Within r2SCAN+rVV10, alpha-TeO2 (space group P41212) is found to have a volume of 14.6 Å³ per atom. In experiments on it, the volume is 14.70 Å³/atom (diffraction).
ordered Rb0.4Na1.5Li0.1O (space group C2, No. 5) was studied in r2SCAN, where its formation energy equals -1.31 eV per atom.
Pd3VTe4 (space group P-43m, No. 215) was studied in PBE, where its density equals 6.36 g/cm³, its energy above competing phases equals 27 meV/atom, its cohesive energy equals 3.59 eV/atom and its states at Fermi level equals 1.16 per eV per atom.
Within r2SCAN, CsCl-type SmRh is found to have a volume of 21.1 Å³ per atom. In the lab, it shows a volume of 20.82 Å³/atom (diffraction).
NaSi (space group C2/c, No. 15) was studied in r2SCAN, where its density equals 1.79 g/cm³, its energy above competing phases equals -62 meV/atom and its cohesive energy equals 2.94 eV/atom.
Within r2SCAN fit to orders, MnFeCrS4 (space group Imma, No. 74) (transition: Curie) is found to have a Curie-Weiss temperature by the fit to orders of -1246 K.
IrBe (space group Pm-3m, No. 221) was studied in r2SCAN, where its volume equals 10.8 Å³ per atom.
Within r2SCAN+U, CrB3O6 (space group P63/m) is found to have a formation energy of -2.54 eV per atom.
Y9Zr4Rh4Sb13 (space group Imm2, No. 44) was studied in a learned potential, on a structure that the potential relaxed and DFT didn't, where its volume by a learned potential, on a structure that it relaxed and DFT didn't equals 25.63 Å³ per atom, its formation energy by a learned potential, on a structure that it relaxed and DFT didn't equals -1.211 eV per atom and its energy above rivals by a learned potential, on a structure that it relaxed and DFT didn't equals 37 meV per atom.
Within HSE06, ordered Cs0.25K0.75F (space group R-3m, No. 166) is found to have a formation energy of -2.75 eV per atom.
Sr3Zn2Ga4 (space group P-3m1, No. 164) was studied in r2SCAN, where its density equals 4.84 g/cm³, its energy above competing phases equals 17 meV/atom, its cohesive energy equals 2.65 eV/atom and its states at Fermi level equals 0.62 per eV per atom.
ZnNH (space group Cc) (gap: G0W0, wavelength: 589, thickness: 500) was studied in G0W0@r2SCAN, where its theoretical band gap by G0W0 to which the spectrum is moved equals 2.51 eV.
BaSb2O6 (space group P-31m, No. 162) was studied in r2SCAN, where its shear modulus equals 44 GPa and its Young's modulus equals 114 GPa.
RbY2AsS2 (space group P-3m1, No. 164) was studied in r2SCAN+rVV10, where its formation energy equals -2.06 eV per atom.
Within r2SCAN, Na3PSe4 (space group P-421c) is found to have a density of 3.52 g/cm³, an energy above competing phases of -23 meV/atom and a cohesive energy of 3.00 eV/atom.
beta-SnS was studied in r2SCAN+rVV10, where its share of Sn s in the valence edge equals 42 %.
Within r2SCAN, Pd2Zn (space group Pnma, No. 62) is found to have a bulk modulus of 166 GPa.
Re4Os3B3 (space group P63mc, No. 186) was studied in r2SCAN, where its theoretical band gap equals 0.00 eV.
Within PBEsol, K2PH2 (space group Imm2, No. 44) is found to have a net magnetic moment of 0.00 μB per atom.
Within r2SCAN, RbW2O6 (space group Fd-3m) is found to have a mean voltage with Li down to 0.05 V of 1.20 V, a capacity for Li down to 0.05 V of 586 mAh/g and a change of volume with Li down to 0.05 V of 97 %.
LiPdBe (space group P4mm) was studied in r2SCAN, where its formation energy equals -0.33 eV per atom.
Rb2NaTlTe4 (space group P-6m2, No. 187) was studied in r2SCAN+rVV10, where its density equals 4.53 g/cm³, its energy above competing phases equals 86 meV/atom and its cohesive energy equals 2.61 eV/atom.
Within r2SCAN, Ho4OsZn3 (space group Im-3m) (remark: 4f moments left out) is found to have a net magnetic moment of 0.00 μB per atom.
MgTe (space group F-43m) was studied in diffusion Monte Carlo on cohesion (with LDA's fixed nodes), where its cohesive energy by diffusion Monte Carlo equals 3.07 eV per atom. Measurements on MgTe (phase not stated) find a cohesive energy of 132 kcal/mol (four-coordinate structure).
Within r2SCAN, WNiIr (space group P21/m, No. 11) is found to have a formation energy of -0.10 eV per atom.
Within r2SCAN, TiTc3Ir3B3 (space group P63mc, No. 186) is found to have a volume of 11.9 Å³ per atom.
Within an independent-particle absorption spectrum (r2SCAN+rVV10, shifted to HSE06's gap), NaAs2F7 (space group Imm2) (gap: HSE06, wavelength: 589, thickness: 500) is found to have a Abbe number of 45.7.
Cs2MnBr5 (space group I4mm, No. 107) was studied in r2SCAN+U+rVV10, where its net magnetic moment equals 0.50 μB per atom.
V3BC (space group Cmcm, No. 63) was studied in r2SCAN, where its energy above competing phases equals 118 meV/atom, its cohesive energy equals 6.15 eV/atom and its states at Fermi level equals 0.63 per eV per atom.
Chevrel-phase TlMo6S8 was studied in r2SCAN, where its volume equals 19.6 Å³ per atom.
Within r2SCAN, La2Cu2O5 (space group I41/amd, No. 141) is found to have a formation energy of -2.07 eV per atom.
Within HSE06, CuCd(OH)4 (space group Pm, No. 6) is found to have a theoretical band gap of 3.61 eV.